[revPBE] SnSb2S2Te2, sheet, +2% biaxial strain in its plane: theoretical energy band gap = 0.25 eV
[r2SCAN meta-GGA] tetragonal BaPbTi2O6 (No. 99): volume per atom = 12.9 Å3/atom
[PET-OMat-S (machine-learned potential)] monoclinic Bi3SbS2Te4 (No. 8) (remark: doubtful: it relaxed to a cell whose proportions differ from the given one's by over 8%): volume per atom = 35.0 Å3/atom
[DFT (PBE)] orthorhombic Cd2SnMgO4 (No. 25), -0.8% biaxial strain in the (001) plane: volume per atom = 16.3 Å3/atom
[PET-OMat-S (machine-learned potential)] monoclinic IrNi3Si4 (No. 9): bulk modulus B0 = 176 GPa
[PET-OMAD-S (machine-learned potential)] tetragonal InAsN2 (No. 115): lowest zone-center optical phonon frequency (negative if imaginary) = 133.7 cm^-1
[DFT (PBE)] rhombohedral Pb2SSe (No. 166), +1% biaxial strain in the (11-20) plane: volume per atom = 28.9 Å3/atom
[LAK] TaVWN3 (Amm2), at 1.5 GPa: theoretical energy band gap = 0.00 eV
[GFN1-xTB (tight binding)] 2H-NbS2 (P63/mmc) (remark: doubtful: it relaxed to a cell whose proportions differ from the given one's by over 8%): density of electronic states g(E) within roughly 0.2 eV on either side of the Fermi level = 1.461 states/eV per atom
[RPBE] tetragonal LaYSc2O6 (No. 123) (remark: doubtful): hole eff. mass (directional harmonic avg.) = 0.729 m_0
[MACE-MPA-0 (machine-learned potential)] hexagonal ReRu9 (No. 187), -0.5% biaxial strain in the (0001) plane: strain energy = 1.659 meV per atom, half-trace of the in-plane stress tensor (compression negative) = -3.842 GPa
[DFT (PBEsol)] cubic double perovskite Ba2YNbO6, -1% biaxial strain in the (111) plane: volume per atom = 14.7 Å3/atom; vs experiment: unstrained Ba2YNbO6 (Fm-3m): volume = 14.99 Å³/atom (diffraction)
[DFT (PBEsol)] Hf2Ti3NbN6 (C2/m), -2% biaxial strain in the (001) plane: volume per atom = 10.0 Å3/atom
[PW91] trigonal NaGaOS (No. 156) (remark: doubtful): Fermi velocity averaged over the Fermi surface = 3.152 10⁵ m/s
[RPBE] B2 TaW (remark: doubtful: it includes the strain energy of another functional's geometry): energy difference ΔE with respect to the Cmmm phase = -35.01 meV per atom
[DFT (PBEsol)] monoclinic LuInGaAlO6 (No. 8), +2.4% uniaxial strain along [010], other dimensions held: average electron effective mass = 0.27 m_0
[r2SCAN meta-GGA] HfTiO4 (C2/m), +4.5% biaxial strain in the (001) plane: theoretical energy band gap = 3.46 eV; vs experiment: HfTiO4 (orthorhombic, Pbcn): optical gap = 3.42 eV (film, annealed, indirect allowed transition, XPS Hf:Ti 0.38:0.62, optical absorption)
[HSE06 hybrid DFT] TiO2-II (Pbcn): theoretical minimum direct band gap = 4.122 eV; vs experiment: TiO2 (anatase, I41/amd): smallest direct gap = 3.98 eV (experiment quoted from earlier work)
[SevenNet-0 (machine-learned potential)] tetragonal LiFeF4 (No. 141) (remark: not the ground state): volume per atom = 11.6 Å3/atom
[r2SCAN meta-GGA] monoclinic SnGe2Si2 (No. 8), +1.5% biaxial strain in the (001) plane: maximum first-shell Ge–neighbour separation r_max = 2.650 angstrom, out-of-plane strain normal to (001) = -0.900 %
[DFT (PBE)] tetragonal Ba2ZrTiO6 (No. 123), +3% biaxial strain in the (100) plane (remark: doubtful): hole eff. mass (directional harmonic avg.) = 1.310 m_0, strain energy = 22.94 meV per atom
[DFT (PBE)] tetragonal Pb2TaSnO6 (No. 123): volume per atom = 14.2 Å3/atom
[DFT (PBEsol)] tetragonal MnFe2Al (No. 139), at 3 GPa: ΔV/V = -1.269 %
[PBE+D3(BJ)] trigonal TaW3S4Se4 (No. 156): theoretical energy band gap = 0.00 eV
[r2SCAN meta-GGA] h-BN (P63/mmc): theoretical minimum direct band gap = 4.198 eV; vs experiment: BN (hexagonal (layered), P63/mmc): smallest direct gap = 6.42 eV (film, 300 K, photocurrent excitation spectroscopy)
[r2SCAN meta-GGA] K2CdZnAs2 (P-6m2): formation enthalpy = -0.54 eV/atom
[DFT (PBEsol)] edgarbaileyite (Hg6Si2O7), +2% biaxial strain in the (010) plane, other dimensions held: half-trace of the in-plane stress tensor (compression negative) = 4.878 GPa
[r2SCAN+rVV10] tetragonal CrN (No. 139): largest local magnetic moment (spin contribution) = 2.292 μB; vs experiment: CrN (orthorhombic antiferromagnetic, Pnma): ordered moment = 2.36 μB (for Cr, neutron diffraction)
[MACE-MPA-0 (machine-learned potential)] SiGe (R3m), -1% biaxial strain in the (11-20) plane: volume per atom = 21.5 Å3/atom
[DFT (PBE)] BaSr2Ru3O9 (P4/mmm), -2% uniaxial strain along [100]: unit-cell edge length c = 12.05 angstrom, calculated density = 6.655 g cm⁻³, mean nearest-neighbour (NN) spacing = 2.139 angstrom, d_min(Ba–first shell) = 2.806 angstrom, maximum first-shell Ba–neighbour separation r_max = 2.905 angstrom
[optB88-vdW] hexagonal GeTe (No. 194): formation enthalpy = -0.07 eV/atom; vs experiment: GeTe (R3m): formation enthalpy = -33.5 kJ/mol
[DFT (PBE)] tetragonal LaAlGe (No. 109) (remark: doubtful): density of electronic states g(E) within roughly 0.2 eV on either side of the Fermi level = 0.234 states/eV per atom